Computed values

wurtzite GaP (P6<sub>3</sub>mc), +0.75% (0001) biaxial strain by GGA-PBEsol → calculated band gap E<sub>g</sub> 1.08 eV [expt.: GaP (P63mc): band gap 2.19 eV (nanostructure, film, 10 K, photoluminescence excitation)]
LaAgTa<sub>2</sub>O<sub>7</sub> (I-4m2), under uniaxial strain of +1% in the [110] direction by GGA-PBE → average strain perpendicular to the loading direction -0.355 %